{"formula": "RbLiCu2Cl4", "sg": "I222", "xc": "r²SCAN+rVV10", "energy offset between the first and second valence bands [eV]": 0.91}
{"formula": "zinc monoxide (ZnO)", "sg": "P6₃mc, #186", "xc": "HSE", "theoretical E_gap [eV]": 2.47, "expt.": "ZnO (wurtzite, P63mc): band gap 3.37 eV"}
{"formula": "Li2AlB5O10", "sg": "P21/c", "xc": "r²SCAN", "cell volume per atom [Å^3/atom]": 10.3, "expt.": "volume 10.29 Å³/atom (295 K, diffraction)"}
{"formula": "ZrAg2", "sg": "I4/mmm", "xc": "r²SCAN", "free-carrier plasma frequency [eV]": 2.97, "rms band velocity at the Fermi level [×10⁵ m/s]": 4.71, "bulk resistivity × electron mean free path [×10⁻¹⁶ Ω m²]": 27.0, "minimum plasma frequency [eV]": 2.36, "largest principal value of ω_p [eV]": 3.24, "electrical resistivity times electron mean free path (ρ·λ) for transport along the best axis [×10⁻¹⁶ Ω m²]": 22.3}
{"formula": "MoSrF₆", "sg": "P312, #149", "xc": "r²SCAN+U", "electron effective mass [m_e]": 14.00}
{"formula": "Ga₂Mg₅Sr", "sg": "Immm, #71", "xc": "r²SCAN", "volume-specific absorption cross-section σ_abs/V of a small sphere in H₂O (400–700 nm) [μm²/μm³]": 12, "volume-specific absorption cross-section σ_abs/V of a small sphere in H₂O (700–1350 nm) [μm²/μm³]": 4.6}
{"formula": "K2TiS3", "sg": "C2/c", "xc": "r²SCAN+rVV10", "m*_DOS (electrons) [m_e]": 2.5, "effective density of states at the conduction band edge at 300 K [cm^-3]": 9.8e+19, "CB1–CB2 separation [eV]": 0.74, "effective hole mass [m_e]": 0.87, "valence band DOS mass [m_e]": 2.4, "effective density of states in the valence band at 300 K [cm^-3]": 9.4e+19}
{"formula": "Ir₃Zr₇", "sg": "P6₃mc, #186", "xc": "r²SCAN", "formation energy [eV per atom]": -0.66}
{"formula": "AuAl", "sg": "P21/m", "xc": "r²SCAN", "ρλ figure of merit along the worst transport axis [×10⁻¹⁶ Ω m²]": 19.6}
{"formula": "La₂SbSe", "sg": "P4/mmm, #123", "xc": "r²SCAN+rVV10", "remark": "metallic, and in good metals electrons carry most of the heat", "κ_e at 300 K (Wiedemann–Franz, r2SCAN) [W/m·K]": 28, "Pugh's ductility index (B/G)": 1.79, "longitudinal sound velocity v_L [km/s]": 4.24, "shear sound velocity [km/s]": 2.40, "mean sound velocity v_m [km/s]": 2.67, "T_Debye [K]": 251, "κ_L,min [W/m·K]": 0.50}
{"formula": "AlNi₁₂Fe₃", "sg": "P4/mmm, #123", "xc": "r²SCAN", "total magnetic moment per atom [μB/atom]": 1.06}
{"formula": "HfAuN", "sg": "Pmmn, #59", "xc": "r²SCAN", "wavelength of the reflectance dip [nm]": 420, "dip reflectance [%]": 31}
{"formula": "CoBa₂O₄", "sg": "Cmcm, #63", "xc": "r²SCAN+U", "total magnetic moment per atom [μB/atom]": 0.00}
{"formula": "Zn₂Ag₄Y", "sg": "I4/mmm, #139", "xc": "r²SCAN", "width of the hyperbolic region [eV]": 0.00, "interband ε_2 averaged over 800–2500 nm": 38}
{"formula": "Te", "sg": "Cmmm", "xc": "r²SCAN+rVV10", "smallest tellurium–tellurium separation d_min [Å]": 2.77}
{"formula": "BiInNi₂Zr₂", "sg": "I4̄2d, #122", "xc": "r²SCAN", "number of electrons in occupied 5p states per In atom": 2.6, "band center ε_5p − E_VBM of occupied In states [eV]": -1.86, "number of electrons in occupied 6s states per Bi atom": 1.6, "band center ε_6s − E_VBM of occupied Bi states [eV]": -11.60, "number of electrons in occupied 6p states per Bi atom": 3.7, "band center ε_6p − E_VBM of occupied Bi states [eV]": -3.31}
{"formula": "Ti₂TeSe₆", "sg": "C2/m, #12", "xc": "r²SCAN+rVV10", "Pugh's ductility index (B/G)": 1.84, "longitudinal sound velocity v_L [km/s]": 3.32, "shear sound velocity [km/s]": 1.86, "mean sound velocity v_m [km/s]": 2.07, "T_Debye [K]": 212, "κ_L,min [W/m·K]": 0.46}
{"formula": "Ir₇NiFe₄", "sg": "P3̄m1, #164", "xc": "r²SCAN", "ρλ figure of merit along the worst transport axis [×10⁻¹⁶ Ω m²]": 28.5, "spin polarization P of the electric current [%]": 5}
{"formula": "Au2PbP2", "sg": "Cmcm", "xc": "r²SCAN", "ρλ figure of merit along the worst transport axis [×10⁻¹⁶ Ω m²]": 19.4}
{"formula": "K₂MnO₆H₆", "sg": "R3̄, #148", "xc": "r²SCAN+U", "number of electrons in occupied 1s states per H atom": 0.3, "band center ε_1s − E_VBM of occupied H states [eV]": -4.97}
{"formula": "BiIr₂Zr₂As", "sg": "Pm, #6", "xc": "r²SCAN", "electron effective mass [m_e]": 0.11}
{"formula": "WPt5", "sg": "P-62m", "xc": "r²SCAN", "Fermi-level DOS projected onto W 5d orbitals (per eV per W atom)": 1.27, "Fermi-level DOS projected onto Pt 5d orbitals (per eV per Pt atom)": 0.84}
{"formula": "ferroelectric barium aluminum oxide", "xc": "HSE", "theoretical direct gap E_g^dir [eV]": 5.85, "theoretical energy gap including spin-orbit interaction [eV]": 5.80, "expt.": "optical gap 6.5 eV (roughly, at 10 K, by ultraviolet excitation spectroscopy, on a powder)"}
{"formula": "CsHo2Ag3Te5", "sg": "Cmcm", "xc": "r²SCAN+rVV10", "mean Bader basin volume V_Bader of Cs [Å^3]": 36.7, "mean Bader basin volume V_Bader of Ag [Å^3]": 22.9, "mean Bader basin volume V_Bader of Ho [Å^3]": 17.4, "mean Bader basin volume V_Bader of Te [Å^3]": 39.4}
{"formula": "Cu₂IrMg₈", "sg": "C2/m, #12", "xc": "r²SCAN", "Fermi-level DOS projected onto Ir 5d orbitals (per eV per Ir atom)": 0.44, "Fermi-level DOS projected onto Cu 3d orbitals (per eV per Cu atom)": 0.042}
{"formula": "Ti4SnSiC2", "sg": "P-6m2", "xc": "r²SCAN", "bare Drude plasma energy [eV]": 4.22, "lowest principal unscreened plasma frequency [eV]": 2.91, "lowest plasmon energy [eV]": 16.52, "opaque-surface solar absorptance α_sol [%]": 47, "T_lum (film thickness 10 nm) [%]": 24, "width of the hyperbolic region [eV]": 0.00}
{"formula": "NbGd₃O₇", "sg": "P1̄, #2", "xc": "r²SCAN", "number of electrons in occupied 5d states per Gd atom": 1.2, "band center ε_5d − E_VBM of occupied Gd states [eV]": -2.52, "number of electrons in occupied 4f states per Gd atom": 7.1, "band center ε_4f − E_VBM of occupied Gd states [eV]": -2.23, "number of electrons in occupied 4d states per Nb atom": 2.5, "band center ε_4d − E_VBM of occupied Nb states [eV]": -3.88}
{"formula": "Tl4PdP2S8", "sg": "P-1", "xc": "r²SCAN+rVV10", "NN P–S separation [Å]": 2.01, "NN Pd–S separation [Å]": 2.36, "NN Tl–S separation [Å]": 3.01}
{"formula": "B1 plutonium telluride", "xc": "r²SCAN+rVV10", "mean Bader basin volume V_Bader of Pu [Å^3]": 23.9, "mean Bader basin volume V_Bader of Te [Å^3]": 38.4}
{"formula": "VBa₂O₄", "sg": "P2₁/c, #14", "xc": "HSE", "largest sphere-integrated V moment magnitude [μ_B]": 0.70}
{"formula": "InPd₂Zr₂Sb", "sg": "I4̄2d, #122", "xc": "r²SCAN shifted to the HSE06 gap", "theoretical blueshift of the absorption onset from the bandgap [eV]": 0.17, "direct-transition absorption onset at α = 10 × 10⁴ cm⁻¹ [eV]": 1.40, "absorption coefficient at 589 nm from direct transitions [per μm]": 44, "theoretical maximum power conversion efficiency of a 0.5 μm thick solar cell from direct absorption [%]": 18.8}
{"formula": "Cs2Pt3Se4", "sg": "Fmmm", "xc": "r²SCAN+rVV10 shifted to the HSE06 gap", "real part of the refractive index for E ∥ a at 589 nm": 2.89, "refractive index for 589 nm light polarised parallel to the b-axis": 2.93, "RI at 589 nm (along c)": 2.97}